Calculations on AlB<sub>2</sub>P<sub>2</sub>Sb [P3m1] (P = 10 GPa) with HSE06@PBE yield a calculated band gap of 0.8 eV.
Calculations on CuNb [R-3m] with SevenNet-0 (machine-learned potential) yield a frequency of the lowest Γ-point optical mode (negative values denote imaginary frequencies) of 81.62 cm⁻¹.
With DFT (PBE), we obtain for TaN [P6<sub>3</sub>mc] (remark: doubtful) an average v<sub>F</sub> of 2.879 10⁵ m/s.
Calculations on NbSiO<sub>4</sub> [Cmmm] with DFT (r2SCAN) yield a volume of 10 A^3/atom.
Calculations on GeSiCSn [Pmn2<sub>1</sub>] (uniaxial strain ∥ [001]: +1%) with hybrid DFT (HSE06) yield a calculated band gap of 0.6 eV.
Calculations on Co<sub>6</sub>WNb [P-6m2] (-2.4% isotropic strain within the (0001) plane) with AM05 yield a mean density of states in a window of roughly ±0.2 eV centred on E<sub>F</sub> of 0.914 states/eV per atom.
With DFT (r2SCAN), we obtain for rhombohedral GeTe a volume of 28 A^3/atom. As measured, GeTe (Fm-3m) has a volume of 27.16 Å³/atom (diffraction).
With DFT (PBEsol), we obtain for Mn [Im-3m] (at 9 GPa) an a of 2.728 angstrom, a ρ of 8.986 g/cc, an avg. NN distance r<sub>NN</sub> of 2.363 angstrom, a d<sub>min</sub>(Mn–first shell) of 2.363 angstrom, a longest Mn bond length in the first coordination shell of 2.363 angstrom and a volumetric change of -3.136 %. Measurements on Mn (α, I-43m) at ambient pressure find a density of 7.43 g/cm³ (298 K).
Calculations on Fe<sub>2</sub>Rb<sub>3</sub>CsO<sub>5</sub> [C2/c] with PBE+U yield a volume of 22 A^3/atom.
With SevenNet-0 (machine-learned potential), we obtain for ScGd [Pm-3m] (remark: not the ground state) a ΔE<sub>f</sub> of 0.0 eV atom⁻¹.
Calculations on HfMoSe2Te2 [P2/m, no. 10] with DFT (r2SCAN) yield a Mo-site bond length averaged over the 6 nearest neighbours of 2.650 angstrom.
Calculations on a 2D form of Bi<sub>2</sub>As<sub>2</sub>SeTe<sub>2</sub>S<sub>3</sub> with r2SCAN+rVV10 (remark: doubtful) yield an E<sub>vac</sub> − E<sub>VBM</sub> of 5.6 eV.
Calculations on Nb<sub>3</sub>Hf<sub>3</sub>C<sub>4</sub> [P3m1] with DFT (PBEsol) yield a volume of 14 A^3/atom.
With rVV10, we obtain for CdSnS<sub>2</sub> [Pm] (at the lattice parameters of SnZnS<sub>2</sub>) an avg. NN distance r<sub>NN</sub> of 2.542 angstrom and a Cd-site bond length averaged over the 3 nearest neighbours of 2.517 angstrom.
With PBE+D3(BJ), we obtain for Ag3Cu3In2 [Pmm2] (+2% uniaxial strain along [100]) a mean density of states in a window of roughly ±0.2 eV centred on E<sub>F</sub> of 0.286 states/eV per atom.
Calculations on Au<sub>2</sub>O<sub>3</sub> [Fdd2] (P = 2 GPa) with HSE06@PBE yield a calculated band gap of 2.5 eV.
Calculations on HMnO<sub>2</sub> [P2<sub>1</sub>/c] (uniaxial strain ∥ [100]: +3%) with PET-OMat-S (machine-learned potential) yield an E<sub>strained</sub> − E<sub>unstrained</sub> of 3.620 meV per atom and a stress along the uniaxial loading direction (positive for tension) of 4.428 GPa.
Calculations on SnTiSr<sub>2</sub>O<sub>6</sub> [I4/m] (+1.2% isotropic strain within the (001) plane) with MACE-MPA-0 (machine-learned potential) yield a volume of 13 A^3/atom.
Calculations on AuIn2Sb2 [P-1] (+1.5% biaxial strain in the (001) plane, other dimensions held) with WC yield a mean density of states in a window of roughly ±0.2 eV centred on E<sub>F</sub> of 0.404 states/eV per atom.
With revTPSS, we obtain for BiMgCs [P4/nmm] a volume of 39 A^3/atom.
Calculations on 2H-SnS<sub>2</sub> with PBE+D3(BJ)+SOC yield a calculated band gap of 1.2 eV. Measurements on it find a band gap of 2.1 eV (n-type).
With DFT (PBE), we obtain for Rh a mean density of states in a window of roughly ±0.2 eV centred on E<sub>F</sub> of 1.371 states/eV per atom, an average v<sub>F</sub> of 5.839 10⁵ m/s, a Voigt–Reuss–Hill shear modulus of 153.4 GPa, a Young's modulus (Voigt–Reuss–Hill average) of 384.3 GPa, an elastic tensor component C<sub>11</sub> of 412.5 GPa and an elastic tensor component C<sub>12</sub> of 181.6 GPa. As measured, it has a shear modulus of 153 GPa, a Young's modulus of 378.93 GPa (polycrystal, 298 K), a C11 of 412.6 GPa (single crystal, 300 K) and a C12 of 194 GPa (fcc, 300 K).
With SevenNet-l3i5+D3(BJ) (machine-learned potential), we obtain for SrPbTi2O6 [Amm2] (-2% biaxial strain in the (001) plane) an E<sub>strained</sub> − E<sub>unstrained</sub> of 6.848 meV per atom and a mean in-plane stress σ<sub>∥</sub> (positive = tensile) of -3.437 GPa.
Calculations on Si2C3 [R3m] with DFT (LDA) (remark: doubtful: it includes the strain energy of another functional's geometry) yield a ΔE<sub>f</sub> of 0.5 eV atom⁻¹.
With DFT (PBEsol), we obtain for B<sub>5</sub>P<sub>3</sub>N<sub>2</sub> [R3m] a ΔE<sub>f</sub> of -0.3 eV atom⁻¹.
Calculations on InAlY<sub>2</sub>N<sub>4</sub> [I-4m2] with DFT (PBE) yield a volume of 13 A^3/atom.
With DFT (PBEsol), we obtain for a 2D form of CrWO<sub>6</sub> (remark: doubtful) an E<sub>vac</sub> − E<sub>VBM</sub> of 9.0 eV.
With DFT (PBEsol), we obtain for ThO2 [Fm-3m] (+2% biaxial strain in the (001) plane) (remark: without LO-TO splitting) a top zone-centre optical mode of 461 cm⁻¹. Experimentally, unstrained ThO2 (Fm-3m) has a highest zone-centre phonon of 465.7 cm⁻¹ (Raman).
With HSE06@PBE, we obtain for Si<sub>5</sub>GeN<sub>8</sub> [Pm] (+3% isotropic strain within the (001) plane) a calculated direct gap E<sub>g</sub>,dir of 5.226 eV.
Calculations on AlB<sub>2</sub>As<sub>3</sub> [P-6m2] with DFT (LDA) yield a mean density of states in a window of roughly ±0.4 eV centred on E<sub>F</sub> of 0.255 states/eV per atom.
With DFT (PBEsol), we obtain for SnGaScMgN<sub>4</sub> [Pm] (+1.2% isotropic strain within the (100) plane) an E<sub>strained</sub> − E<sub>unstrained</sub> of 2.817 meV per atom and a mean in-plane stress σ<sub>∥</sub> (positive = tensile) of 2.765 GPa.
Calculations on NbTaP<sub>2</sub> [Imm2] (+1% isotropic strain within the (010) plane) with DFT (LDA) yield an a of 3.327 angstrom, a b of 3.279 angstrom, a unit-cell parameter c of 11.36 angstrom, a ρ of 8.998 g/cc, an avg. NN distance r<sub>NN</sub> of 2.515 angstrom and a d<sub>min</sub>(Nb–first shell) of 2.519 angstrom.